DFT results

InAl2As3 (C222)
functional: MACE-MPA-0+D3(BJ) (machine-learned potential)
V/N: 24 A^3/atom

FeNi (Pm-3m)
functional: DFT (PBEsol)
V/N: 11 A^3/atom
measured: FeNi (P4/mmm): volume = 11.49 Å³/atom (diffraction)

Ca2Cd2O3S (P4/mmm)
functional: MACE-MPA-0 (machine-learned potential)
V/N: 16 A^3/atom

Ca4GeN4 (P21/c), +1.5% biaxial strain in the (010) plane
functional: PET-OMat-S (machine-learned potential)
V/N: 16 A^3/atom

TlGaTi2S6 (Pmm2), +1.6% biaxial strain in the (001) plane
functional: DFT-LDA
V/N: 22 A^3/atom

ThAu2Ge2 (P4/nmm)
functional: SevenNet-0 (machine-learned potential)
remark: doubtful: it relaxed to a cell whose proportions differ from the given one's by over 8%
V/N: 21 A^3/atom

ordered In0.8Ga0.2P0.6Sb0.4 (R3m), -3% biaxial strain in the (11-20) plane
functional: DFT (PBEsol)
V/N: 27 A^3/atom

Al7P6As (R3m)
functional: PET-MAD-S 1.6 (machine-learned potential)
V/N: 21 A^3/atom

elpasolite cesium lithium lanthanum chloride (Fm-3m)
functional: CHGNet 0.3.0 (machine-learned potential)
V/N: 32 A^3/atom

NaInF4 (R-3m)
functional: DFT (PBE)
V/N: 14 A^3/atom

Ag3Cu3Al2 (R-3m), -1.2% biaxial strain in the (0001) plane
functional: DFT (PBEsol)
V/N: 14 A^3/atom

ordered W0.5Mo0.5 (Ama2), +1.6% biaxial strain in the (010) plane
functional: DFT (PBEsol)
V/N: 16 A^3/atom